Calculated properties

Compound	Space group	System	Method	Remark	Magnetic moment per atom [μB per atom]	lab value
NiV2Se4	-	(010)-oriented film, ≈8 Å thick, Se → Te substitution at the outermost Se sites	PBEsol	-	0.17	-
hexagonal VS	No. 187	(11-20) surface, d_slab = 10.9 Å	PBEsol	-	0.24	-
ScVAu4	P4/mmm	-	r2SCAN	-	0.33	-
B2 GdAl	-	-	r2SCAN+SOC	-	3.57	-
tetragonal Co2Fe	No. 140	(101) surface, d_slab = 8.6 Å	TASK	-	2.25	-
RuCo6	R-3	-	GAM	-	1.76	-
orthorhombic MgPt4Ni3Pd	No. 42	-	PBEsol	-	0.20	-
tetragonal FeCoPtNi	No. 119	(100) surface, d_slab = 3.7 Å	MS-B86bl	-	1.65	-
hexagonal ZrCrGe	No. 189	(10-10) surface, d_slab = 5.8 Å	PBEsol	-	0.73	-
monoclinic CrClBr2	No. 12	ultrathin sheet, 2 layers thick	HLE17	-	0.75	-
orthorhombic Co3Pt3Ni2	No. 71	(100) surface, d_slab = 9.1 Å	HSE06	doubtful: the cells may be in different spin or electronic states, so their differences needn't come from the stated change	1.17	-
MnFeAl2	Cmcm	-	HSE06	-	1.43	MnFeAl2 (alloy, Pm-3m): saturation moment per atom = 0.44 μB (2 K, SQUID)
Ir3Fe4	I4/mmm	-	PBEsol	-	1.47	-
monoclinic Mn2PtNi3	No. 10	-	optPBE-vdW	-	1.44	-
hexagonal CoNiCu2	No. 187	-	r2SCAN	-	0.52	-
tetragonal Fe2AlSi	No. 123	(110) surface, d_slab = 11.8 Å	r2SCAN	-	0.35	-
Ca2CuFeO3S	-	(100)-oriented film, ≈8 Å thick, Fe → Mn substitution at the outermost Fe sites	HSE12s	-	0.56	-
tetragonal SrLaNiO4	No. 107	(100) surface, d_slab = 7.6 Å	HSE12	-	0.12	-
orthorhombic CeAgSi2	No. 63	(001) surface, d_slab = 4.1 Å	HSE06	-	0.25	-
NiGaO3	R-3	(100) surface, 8.2 Å film	HSE03	-	0.20	-
tetragonal CoPd2Al3	No. 123	(110) surface, d_slab = 6.2 Å	r2SCAN	-	0.15	-
Cs2LiFeCl6	-	(110)-oriented film, ≈14 Å thick, Cl → Br substitution at the outermost Cl sites	HSE06	-	0.50	-
Rh2CoAl	-	(11-20)-oriented film, ≈8 Å thick, Al → Ni substitution at the outermost Al sites	HSE06	-	0.89	-
tetragonal Mn3Si4	No. 139	-	r2SCAN	-	0.12	-
triclinic FeN4	No. 2	(110) surface, d_slab = 7.1 Å	MVS	-	0.60	-
tetragonal Ba2LaRuS2O4	No. 139	-	r2SCAN+D3(BJ)-ATM	not the ground state	0.30	-
monoclinic FeCr2S4	No. 12	(001) surface, d_slab = 10.2 Å	HSE06	-	1.06	-
MgNi5	Cmmm	(100) surface, 10.7 Å film	r2SCAN+rVV10	-	0.50	-
orthorhombic VO2	No. 63	(110) surface, d_slab = 14.0 Å	HSE06	-	0.33	-
CoPtNi3	I4mm	-	TM	-	0.79	-
cubic VCr3Pt12	No. 229	-	r2SCAN	-	0.64	-
tetragonal FeCo3	No. 139	(100) surface, d_slab = 7.0 Å	HSE06	-	2.16	-